Computed values

Task: estimate the DFT-PBE result for germanium (Ge) (space group #206).
Answer: D(E) averaged from about 0.4 eV below to about 0.4 eV above EF 0.207 states/eV per atom

Q: What does DFT-PBEsol give for substitutional P on the N site (next to 6 Nb) in CN₂Nb₂W (space group #156) (on 1 of 8 sublattice sites)?
A: The D(E) averaged from about 0.4 eV below to about 0.4 eV above EF is 0.170 states/eV per atom.

Task: estimate the DFT-PBE result for ordered W₀.₅Mo₀.₅Al₅ (space group #149).
Answer: D(E) averaged from about 0.4 eV below to about 0.4 eV above EF 0.190 states/eV per atom

Task: estimate the DFT (LDA) result for a neutral Ge vacancy defect (3-fold site) in C₃Ge₂Si₄Sn (space group #156) (30-atom supercell).
Answer: D(E) averaged from about 0.4 eV below to about 0.4 eV above EF 0.156 states/eV per atom

Task: estimate the DFT-PBE result for a neutral B interstitial in MgPt2In3 (space group R3m) (24-atom cell).
Answer: D(E) averaged from about 0.4 eV below to about 0.4 eV above EF 0.401 states/eV per atom

Q: What does DFT-PBE give for a neutral Zr vacancy defect in ordered Hf₀.₅Zr₀.₅GeS (space group #99) (24-atom supercell)?
A: The D(E) averaged from about 0.4 eV below to about 0.4 eV above EF is 0.220 states/eV per atom.

Task: estimate the PBE+D3(BJ) result for substitutional P on the Te site (next to 3 Ti) in ordered Hf₀.₅Ti₀.₅SeTe (space group #156) (on 1 of 8 sublattice sites).
Answer: D(E) averaged from about 0.4 eV below to about 0.4 eV above EF 0.323 states/eV per atom

Q: What does rev-vdW-DF2 give for a freestanding sheet of O₄ReW?
A: The D(E) averaged from about 0.4 eV below to about 0.4 eV above EF is 0.369 states/eV per atom.

Q: What does DFT-PBE give for a neutral H interstitial defect in Ag₂Al₃Ni (space group #123) (24-atom supercell)?
A: The D(E) averaged from about 0.4 eV below to about 0.4 eV above EF is 0.299 states/eV per atom.

Task: estimate the optB88-vdW result for substitutional Pd on the Ru site in B2 RuZr (space group #221) (on 1 of 16 sublattice sites).
Answer: D(E) averaged from about 0.4 eV below to about 0.4 eV above EF 0.442 states/eV per atom

Task: estimate the PBE+D3(BJ) result for As₃Br₃Sb₄ (space group #2).
Answer: D(E) averaged from about 0.4 eV below to about 0.4 eV above EF 0.208 states/eV per atom

Task: estimate the RPBE result for Pt3PdSi4 (space group Pm).
Answer: D(E) averaged from about 0.4 eV below to about 0.4 eV above EF 0.249 states/eV per atom

Task: estimate the DFT-PBE result for a neutral Fe-on-Ni antisite in FeNiP (space group P-62m) (27-atom cell).
Answer: D(E) averaged from about 0.4 eV below to about 0.4 eV above EF 0.709 states/eV per atom, spin polarisation in the vicinity of the Fermi level -55.04 %, net magnetic moment of the simulation cell (spin only) 13.24 Bohr magnetons and highest spin moment of any atom 1.698 Bohr magnetons

Q: What does DFT-PBEsol give for C₅GeSi₆ (space group #25)?
A: The D(E) averaged from about 0.4 eV below to about 0.4 eV above EF is 0.084 states/eV per atom.

Task: estimate the DFT-PBEsol result for a neutral Ti vacancy defect in IrO₄Ti (space group #65) (24-atom supercell).
Answer: D(E) averaged from about 0.4 eV below to about 0.4 eV above EF 0.563 states/eV per atom

Q: What does DFT-PBE give for neutral antisite Mn on the Sb sublattice (site 1 of 2) in Mn₃Sb₂Ta₃ (space group #25) (32-atom supercell)?
A: The D(E) averaged from about 0.4 eV below to about 0.4 eV above EF is 0.831 states/eV per atom, the spin polarisation in the vicinity of the Fermi level is 3.84 %, the net magnetic moment of the simulation cell (spin only) is 24.51 Bohr magnetons and the highest spin moment of any atom is 2.579 Bohr magnetons.

Task: estimate the DFT-r2SCAN result for diiron boride (Fe₂B) (space group #140).
Answer: D(E) averaged from about 0.4 eV below to about 0.4 eV above EF 0.467 states/eV per atom, spin polarisation in the vicinity of the Fermi level -45.65 % and highest spin moment of any atom 2.440 Bohr magnetons
Experimentally, Fe2B (I4/mcm) has an ordered moment of 1.9 μB (tetragonal CuAl2-type, for Fe).

Q: What does DFT-r2SCAN give for AlB2-type tantalum diboride?
A: The D(E) averaged from about 0.4 eV below to about 0.4 eV above EF is 0.299 states/eV per atom.

Q: What does DFT-PBEsol give for VTiMo2N4 (space group P-3m1)?
A: The D(E) averaged from about 0.4 eV below to about 0.4 eV above EF is 0.369 states/eV per atom.

Q: What does DFT-PBEsol give for a neutral Au vacancy defect in Au₂Bi (space group #227) (24-atom supercell) (remark: doubtful)?
A: The D(E) averaged from about 0.4 eV below to about 0.4 eV above EF is 0.267 states/eV per atom.

Q: What does DFT-PBE give for a neutral C interstitial defect in N₃Nb₂Ta (space group #187) (24-atom supercell)?
A: The D(E) averaged from about 0.4 eV below to about 0.4 eV above EF is 0.204 states/eV per atom.

Q: What does DFT-PBEsol give for a neutral O interstitial defect in CHf₅N₄ (space group #166) (30-atom supercell)?
A: The D(E) averaged from about 0.4 eV below to about 0.4 eV above EF is 0.225 states/eV per atom.

Q: What does DFT (LDA) give for B2 IrAl (space group Pm-3m)?
A: The D(E) averaged from about 0.4 eV below to about 0.4 eV above EF is 0.256 states/eV per atom.

Task: estimate the AM05 result for B₂CNi₂Th (space group #69).
Answer: D(E) averaged from about 0.4 eV below to about 0.4 eV above EF 0.519 states/eV per atom

Q: What does rVV10 give for neutral antisite Mo on the Nb sublattice in Al₁₀MoNb (space group #148) (48-atom supercell)?
A: The D(E) averaged from about 0.4 eV below to about 0.4 eV above EF is 0.222 states/eV per atom.

Task: estimate the DFT-r2SCAN result for Ag₂CuPd₃Sn₂ (space group #25).
Answer: D(E) averaged from about 0.4 eV below to about 0.4 eV above EF 0.365 states/eV per atom

Q: What does TPSS give for C₂CrSc (space group #194)?
A: The D(E) averaged from about 0.4 eV below to about 0.4 eV above EF is 0.477 states/eV per atom.

Task: estimate the DFT-PBE result for SnTeZr (space group #129).
Answer: D(E) averaged from about 0.4 eV below to about 0.4 eV above EF 0.284 states/eV per atom

Q: What does DFT-PBEsol give for a neutral C vacancy defect in alpha-CTa₂ (27-atom supercell)?
A: The D(E) averaged from about 0.4 eV below to about 0.4 eV above EF is 0.477 states/eV per atom.

Task: estimate the DFT-PBE result for InN₄Zr₃ (space group #221) (remark: doubtful).
Answer: D(E) averaged from about 0.4 eV below to about 0.4 eV above EF 0.321 states/eV per atom

Task: estimate the DFT-PBEsol result for a neutral Pd-on-Se antisite in PdSe (space group P-3m1) (36-atom cell).
Answer: D(E) averaged from about 0.4 eV below to about 0.4 eV above EF 0.563 states/eV per atom

Task: estimate the DFT-PBEsol result for TiTaC2 (space group R-3m).
Answer: D(E) averaged from about 0.4 eV below to about 0.4 eV above EF 0.290 states/eV per atom